Simulation summary

formula & symmetry & case & method & remark & result & experimental value \\
\hline
MoS2 & - & sheet, -1.6% uniaxial strain in its plane, at right angles to a shortest lattice vector & HSE06 hybrid DFT & - & calculated minimum direct band gap 2.236 eV & - \\
cubic tungstic oxide & - & - & DFT (PBE) & - & unit-cell parameter a 3.827 Å; density 6.867 g/cc; mean nearest-neighbour distance 1.914 Å; shortest W–X distance (X in the first shell) 1.914 Å; first-shell W bond distance (max.) 1.914 Å & a = 3.772 Å (powder); WO3 (P21/c): density = 7.16 g/cm³ \\
L11 PtAg & R-3m & - & TPSS & - & formation enthalpy -0.06 eV atom⁻¹ & - \\
WTaSe$_2$Te$_2$ & No. 156 & - & DFT-LDA & - & electronic DOS in a window of about ±0.2 eV centered on the Fermi energy 0.515 states/eV per atom & - \\
Sc$_2$YN$_3$ & No. 71 & pressurized to 4 GPa & r2SCAN meta-GGA & - & lowest optical-branch frequency at the BZ center (negative for an imaginary mode) 182.7 cm-1 & - \\
Hf$_2$PbBaO$_6$ & No. 123 & - & PW91 & doubtful & CBM effective mass 0.84 m0 & - \\
Al$_3$ScN$_4$ & No. 8 & (100) biaxial strain, ε = +1% & r2SCAN meta-GGA & - & average volume per atom 11.4 Å³ per atom & - \\
ZrWSe$_2$Te$_2$ & No. 156 & lattice parameters set to WMoSe$_2$Te$_2$ values & rVV10 & - & mean nearest-neighbour distance 2.695 Å; avg. NN distance at the Zr site (6 neighbors) 2.802 Å & - \\
GaAlTl$_2$Se$_2$Te$_2$ & - & isolated sheet & HSE06+D3(BJ) & doubtful & E$_{vac}$ − E$_{CBM}$ 4.41 eV & - \\
Ir$_4$Ta$_2$TiZrSi$_4$ & No. 6 & (001) biaxial strain, ε = -2% & DFT (PBE) & - & first-shell Ti bond distance (max.) 3.034 Å; lattice strain perpendicular to the (001) planes 1.660 % & - \\
Bi$_4$Cr$_2$CaSr & No. 99 & - & DFT-LDA & not the ground state & net spin moment 0.64 μB per atom & - \\
WTi4C5 & R-3m & - & r2SCAN meta-GGA & - & electronic DOS in a window of about ±0.2 eV centered on the Fermi energy 0.212 states/eV per atom & - \\
nickel monoxide & No. 129 & lattice parameters set to SnO values & vdW-DF2 & - & net spin moment 0.68 μB per atom & - \\
orthorhombic perovskite lanthanum chromium oxide & - & without spin polarization & DFT (PBE) & - & total energy with respect to the ferromagnetically initialized calculation 1085 meV per Cr atom & - \\
Ti$_2$ZrHfO$_8$ & No. 21 & under biaxial strain of +2% in the (100) plane, other dimensions fixed & r2SCAN meta-GGA & doubtful & CBM effective mass 0.90 m0 & - \\
Ca$_4$NSbBr$_2$ & No. 119 & pressurized to 2 GPa & optB86b-vdW & - & CBM effective mass 0.39 m0 & - \\
Ni$_2$PdCoFe$_4$ & No. 123 & - & EAM (force field) & doubtful: it relaxed to a cell whose proportions differ from the given one's by over 8% & bulk elastic modulus 159 GPa & - \\
Y2HfTiO7 & Cm & at 5 GPa & DFT (PBE) & - & calculated bandgap 2.75 eV & - \\
Al2AsSb & P3m1 & - & DFT (PBE) & - & bulk elastic modulus 56 GPa & - \\
Ti$_2$CN & No. 166 & - & SCAN & doubtful: it includes the strain energy of another functional's geometry & formation enthalpy -1.55 eV atom⁻¹ & - \\
InCu$_2$ScO$_4$ & No. 12 & (010) biaxial strain, ε = +1% & DFT (PBEsol) & - & average volume per atom 13.3 Å³ per atom & - \\
OsRuAs4 & P2/m & +0.75% uniaxial strain along [001] & PET-MAD-S 1.6 (machine-learned potential) & - & E(ε) − E(0) 1.039 meV/atom; uniaxial stress (tension positive) 2.550 GPa & - \\
GaIn$_6$As$_7$ & No. 160 & - & DFT (PBE) & doubtful: it includes the strain energy of another functional's geometry & formation enthalpy -0.23 eV atom⁻¹ & - \\
GaPdLiF$_6$ & No. 163 & (0001) biaxial strain, ε = -1% & r2SCAN meta-GGA & - & lattice strain perpendicular to the (0001) planes 1.312 % & - \\